rigid-ion Morse (force field) predicts that rhombohedral Sc4Ba3O9 (space group R-3, #148) (+3% biaxial strain in the (11-20) plane) has a total energy per atom referenced to zero strain of 19.98 meV per atom and a mean in-plane stress σ∥ (positive = tensile) of 6.967 GPa. DFT (PBEsol) gives defect chalcopyrite Ga2ZnTe4 (remark: without LO-TO splitting) a highest-frequency Γ mode without LO–TO splitting of 214 1/cm. Experimentally, unstrained SiO2 (amorphous, fused silica) has a static permittivity of 3.78. r2SCAN meta-GGA predicts that monoclinic SiO2 (space group P2_1/c, #14) (-1.5% biaxial strain in the (100) plane) has an ε(0) of 3.9. r2SCAN meta-GGA predicts that rhombohedral Zn3Hg2SSe4 (space group R3m, #160) (+1.2% biaxial strain in the (11-20) plane) has a lattice parameter a of 4.127 Å, a lattice parameter c of 51.35 Å, a volumetric mass density of 6.288 g/cm3, an avg. NN distance rNN of 2.485 Å, a shortest center-to-vertex distance in the S coordination polyhedron of 2.329 Å and a d_max from S to its first coordination shell of 2.567 Å. mBJ predicts that monoclinic Hg3MgS2Te2 (space group Pm, #6) (+1.6% biaxial strain in the (001) plane) has a calculated min. direct gap of 0.583 eV. r2SCAN meta-GGA gives tetragonal SnZrO4 (space group I-4m2, #119) (+2.4% biaxial strain in the (001) plane) a total energy per atom referenced to zero strain of 12.20 meV per atom and a mean in-plane stress σ∥ (positive = tensile) of 5.861 GPa. PBEsol+DMFT gives cubic VSi (space group P2_13, #198) a largest lasting magnetic moment of any d shell in the paramagnetic regime of 0.142 Bohr magnetons, a maximum instantaneous local moment of a d shell of 1.869 Bohr magnetons and a m*/m_band of 1.244. PBEsol+DMFT gives TiAl2 (space group Cmmm) (+6.75% shear strain between [100] and [001]) a largest lasting magnetic moment of any d shell in the paramagnetic regime of 0.134 Bohr magnetons, a maximum instantaneous local moment of a d shell of 1.650 Bohr magnetons and a m*/m_band of 1.153. DFT (PBEsol) predicts that monoclinic Mo3TaTi2 (space group Pm, #6) has a mean density of states in a window of roughly ±0.4 eV centred on EF of 0.916 states/eV per atom and a maximum zone-centre phonon frequency ω_max of the modelled cell of 282.7 1/cm. DFT (PBEsol) gives hexagonal GaZnHf4C2 (space group P-6m2, #187) a mean atomic volume of 15.9 Å3/atom. As measured, LuRbO2 (R-3m) has a volume of 15.98 Å³/atom (diffraction). N12 gives LuRbO2 (space group R-3m) a mean atomic volume of 18.4 Å3/atom. DFT (PBEsol) gives NbNiB4 (space group Cmmm) (remark: without LO-TO splitting) a highest-frequency Γ mode without LO–TO splitting of 1062 1/cm. r2SCAN meta-GGA predicts that rhombohedral Zn6Ru2Cd3Ca (space group R3m, #160) has a volumetric mass density of 8.088 g/cm3, an avg. NN distance rNN of 2.722 Å, a lattice parameter a of 5.206 Å, a lattice parameter c of 25.50 Å, an average distance from Ca to its 16 nearest neighbors of 3.093 Å and an average distance from Cd to its 16 nearest neighbors of 3.086 Å. DFT (PBEsol) gives triclinic ZnMgSeS (space group P1, #1) a calculated min. direct gap of 1.798 eV. DFT (PBEsol) predicts that trigonal InCu2LaO4 (space group P-3m1, #164) has an electron effective mass m* of 0.42 m_0. r2SCAN meta-GGA gives trigonal Ga3NAs2 (space group P3m1, #156) a lattice parameter a of 3.757 Å, a lattice parameter c of 9.228 Å, a volumetric mass density of 5.492 g/cm3, an avg. NN distance rNN of 2.203 Å, a shortest center-to-vertex distance in the Ga coordination polyhedron of 1.944 Å and a d_max from Ga to its first coordination shell of 2.441 Å. r2SCAN meta-GGA gives rhombohedral Au6Nb2Ta (space group R-3m, #166) a mean density of states in a window of roughly ±0.4 eV centred on EF of 0.322 states/eV per atom, a maximum zone-centre phonon frequency ω_max of the modelled cell of 182.9 1/cm and a ΔE_mix vs. P6/mmm NbAu2 and P6/mmm TaAu2 of -1.165 meV per atom. HSE06+D3(BJ) gives NaSbOCl4 (space group C2/m) a K0 of 30 GPa. DFT (PBEsol) gives BaCaN4 (space group C2) a formation enthalpy of -0.63 eV atom⁻¹. r2SCAN meta-GGA gives cubic SnCuAgTi (space group F-43m, #216) (on the lattice of TiRhCuSn) (remark: doubtful) a mean density of states in a window of roughly ±0.2 eV centred on EF of 0.663 states/eV per atom, a ⟨vF⟩ of 3.028 10⁵ m/s and a max. atomic spin moment ms of 0.183 Bohr magnetons. r2SCAN+D3(BJ)-ATM gives monoclinic AlScSe2O6F2 (space group Pm, #6) (remark: doubtful: it includes the strain energy of another functional's geometry) a formation enthalpy of -2.23 eV atom⁻¹. optB88-vdW predicts that tetragonal Al2PtIr (space group P4/mmm, #123) has an elastic constant C13 of 163.8 GPa, an elastic constant C33 of 280.8 GPa, an elastic constant C44 of 85.76 GPa, a Poisson's ratio from the Hill-averaged bulk and shear moduli of 0.314, a longitudinal wave speed cL in a polycrystal of 5.032 km/s and a transverse acoustic velocity vT in polycrystalline form of 2.618 km/s. WC predicts that tetragonal PtNb2 (space group P4/nmm, #129) has a mean density of states in a window of roughly ±0.2 eV centred on EF of 0.807 states/eV per atom. HSE06 hybrid DFT gives orthorhombic ZnBaO2 (space group Cmcm, #63) (+1% biaxial strain in the (010) plane) a calculated min. direct gap of 3.799 eV.